Calculated properties

| formula | symmetry | system | method | V/N [A^3/atom] | experimental value |
|---|---|---|---|---|---|
| Cu₂MnGaSe₄ | I4̄ | (001) biaxial strain, ε = +0.8% | PBE | 22.7 | - |
| LaScO₃ | R3̄c | at p = 2 GPa | PET-MAD-S 1.6 (machine-learned potential) | 13.1 | LaScO3 (Pnma) at ambient pressure: volume = 13.31 Å³/atom (diffraction) |
| SnSi₅C₂ | Cm | (001) biaxial strain, ε = -1.5% | r2SCAN | 16.0 | - |
| Pt₅RuGe₂Si | Pm | (100) biaxial strain, ε = -1% | PBE | 15.4 | - |
| MgGeSb2 | R-3m | - | PET-OMat-S (machine-learned potential) | 25.5 | - |
| AgLi₂F₃ | Immm | at p = 4.5 GPa | PET-OMAD-S+D3(BJ) (machine-learned potential) | 9.8 | - |
| BiTe | R-3m | +0.5% biaxial strain in the (0001) plane | PBE | 33.8 | unstrained BiTe (P-3m1): volume = 33.94 Å³/atom (diffraction) |
| B₄P₂AsSb | Pmm2 | uniaxial [001] strain of +2% | r2SCAN | 13.8 | - |
| TiO₂ | Pnma | (010) biaxial strain, ε = +1% | PBE | 17.2 | unstrained TiO2 (P42/mnm): volume = 10.39 Å³/atom (300 K, diffraction) |
| Ta5NbN6 | Cm | +2% uniaxial strain along [100] | PBEsol | 11.3 | - |
| Fe₃CoNi₈ | P2/m | uniaxial [001] strain of +0.75% | MACE-MPA-0 (machine-learned potential) | 11.2 | - |
| InGaO₃ | R32 | (112̄0) biaxial strain, ε = -1.5% | PET-OMAD-S (machine-learned potential) | 11.0 | unstrained InGaO3 (P63/mmc): volume = 11.42 Å³/atom (diffraction) |